{"compound": "layered LiNbO2", "method": "r2SCAN+D3(BJ)-ATM", "theoretical minimum vertical band gap [eV]": 1.843}
{"compound": "CsRbBi2F8", "space_group": "P2/m", "method": "r2SCAN", "heat of formation [eV per atom]": -2.73}
{"compound": "(110) PbSnTe2 surface", "space_group": "P4/mmm", "system": "12.7 Å thick film", "method": "HSE06", "E_vac − E_VBM [eV]": 4.50}
{"compound": "periclase (MgO)", "system": "(001) face, 12.7 Å thick film", "method": "r2SCAN", "remark": "doubtful: it includes the strain energy of another functional's geometry", "specific surface energy [J m⁻²]": 1.16, "observed": "surface energy = 1.2 J/m² ((001) face, extrapolated to 0 K)"}
{"compound": "PdNiSi2", "space_group": "P21/m", "method": "LDA", "minimum nearest-neighbour distance [Å]": 2.247}
{"compound": "Ti2CSn MAX phase", "system": "neutral Sn vacancy defect, 32-atom supercell, elemental reference states", "method": "r2SCAN+rVV10", "remark": "doubtful: it includes the strain energy of another functional's geometry", "ΔEf [eV]": 2.06}
{"compound": "zinc-blende TaC", "method": "PBEsol", "N(E) within ~0.2 eV of EF [states/eV per atom]": 0.360, "mean Fermi velocity ⟨vF⟩ [10⁵ m/s]": 6.948}
{"compound": "NbIrSi", "space_group": "Pnma", "system": "(100) surface, 12.8 Å film", "method": "MACE-MPA-0 (machine-learned potential)", "specific surface energy [J m⁻²]": 2.93}
{"compound": "AlInO3", "space_group": "R3c", "method": "PBE", "remark": "doubtful", "direction-averaged hole mass mh (harmonic mean) [m₀]": 2.648}
{"compound": "NbVO5", "space_group": "Cm", "method": "r2SCAN", "minimum nearest-neighbour distance [Å]": 1.583}
{"compound": "beta-Si3N4", "space_group": "P63/m", "method": "non-SCC DFTB (tight binding)", "mean atomic volume [A^3/atom]": 10.5, "observed": "volume = 10.39 Å³/atom (150 K, diffraction)"}
{"compound": "InGaAlN3", "space_group": "Imm2", "system": "neutral In vacancy defect, 30-atom supercell, elemental reference states", "method": "PBE", "remark": "doubtful: it includes the strain energy of another functional's geometry", "ΔEf [eV]": 4.99}
{"compound": "InGa3Al2P6", "space_group": "R3", "system": "neutral Al vacancy defect (site 1 of 2), 24-site supercell", "method": "WC", "remark": "doubtful", "theoretical largest Eg near the Fermi energy [eV]": 0.915}
{"compound": "TiAl3", "system": "(100)-oriented film, t ≈ 10 Å, outermost Al atoms replaced with Ga", "method": "PBE", "N(E) within ~0.2 eV of EF [states/eV per atom]": 0.722}
{"compound": "(010) ferroelectric orthorhombic ZrO2 surface", "system": "10.2 Å thick film", "method": "LDA", "theoretical minimum vertical band gap [eV]": 3.190, "observed": "bulk ZrO2 (monoclinic, P21/c): smallest direct gap = 5.3 eV (electron energy loss spectroscopy)"}
{"compound": "Ti3IrSi4", "space_group": "Pm", "system": "Ga substituting for Si (site 1 of 4), doped with 25% gallium", "method": "r2SCAN", "remark": "doubtful", "c [Å]": 6.204}
{"compound": "AuBr", "space_group": "P4_2/ncm", "system": "nanosheet, 4-layer stack", "method": "MS2", "direction-averaged hole mass mh (harmonic mean) [m₀]": 0.391}
{"compound": "L10 FePd", "method": "RPBE", "net magnetization [μB per atom]": 1.62, "observed": "FePd (alloy, Fm-3m): saturation moment per atom = 1.685 μB (magnetic induction)"}
{"compound": "ScCu2", "space_group": "I4/mmm", "system": "Li substituting for Cu, 1 in 18", "method": "r2SCAN", "N(E) within ~0.4 eV of EF [states/eV per atom]": 0.374}
{"compound": "Pd2AuCu3Sn6", "space_group": "R3", "method": "PBEsol", "heat of formation [eV per atom]": -0.26}
{"compound": "(11-20) Si4C surface", "space_group": "R3m", "system": "7.0 Å thick film", "method": "LDA", "electron work function [eV]": 5.07}
{"compound": "(110) zinc-blende GaN surface", "space_group": "F-43m", "system": "9.5 Å thick film", "method": "HSE06@PBE", "theoretical band-gap energy [eV]": 2.83, "observed": "bulk GaN (zincblende, F-43m): band gap = 3.23 eV (direct, modulated photoreflectance)"}
{"compound": "alpha-TiNI", "space_group": "Pmmn", "method": "r2SCAN", "remark": "doubtful: it includes the strain energy of another functional's geometry", "heat of formation [eV per atom]": -1.42}
{"compound": "SnSSe", "space_group": "P3m1", "system": "nanosheet, 1 monolayer", "method": "HSEsol", "theoretical minimum vertical band gap [eV]": 2.082}
{"compound": "MnBi2P2I2", "space_group": "R-3m", "system": "sheet, 2 layers", "method": "rev-vdW-DF2", "mean NN distance [Å]": 2.887, "vertical distance between the top and bottom atoms [Å]": 24.03, "average layer spacing d_avg [Å]": 13.69}
{"compound": "ZnO", "space_group": "F-43m", "system": "(110) surface, 8.0 Å film", "method": "rigid-ion Morse (force field)", "specific surface energy [J m⁻²]": 1.29}
{"compound": "ordered Sn0.5Si0.5C", "space_group": "P3m1", "system": "neutral C vacancy defect (site 5 of 6), 36-site supercell", "method": "LDA", "theoretical energy of the lowest unoccupied state relative to the highest occupied state [eV]": 0.000}
{"compound": "ordered In0.5Ga0.5N", "space_group": "R3m", "system": "neutral N vacancy defect (next to 3 Ga and 1 In), 28-atom supercell, elemental reference states", "method": "PW91", "remark": "doubtful: it includes the strain energy of another functional's geometry", "ΔEf [eV]": 2.37}
{"compound": "HfTiS2Se2", "space_group": "Pm", "system": "nanosheet, 2-layer stack", "method": "LDA", "remark": "doubtful", "electron work function [eV]": 5.56}
{"compound": "InBi", "space_group": "P4/nmm", "system": "Sn substituting for Bi, doped with 6.25% tin", "method": "PBEsol", "unit-cell parameter a [Å]": 4.880, "c [Å]": 4.867, "⟨dNN⟩ (dopant site, 4-fold coordination) [Å]": 3.147, "relative change in volume per atom [%]": -0.842}
{"compound": "YZrCl2", "space_group": "R3m", "system": "nanosheet, 1 monolayer", "method": "LDA", "remark": "doubtful", "electron work function [eV]": 5.17}
{"compound": "(311) SrB6 surface", "space_group": "Pm-3m", "system": "3.8 Å thick film", "method": "PBEsol+D3", "theoretical band-gap energy [eV]": 0.00, "observed": "bulk SrB6 (cubic hexaboride (CaB6 type), Pm-3m): band gap = 1.0 eV (20 K, ARPES)"}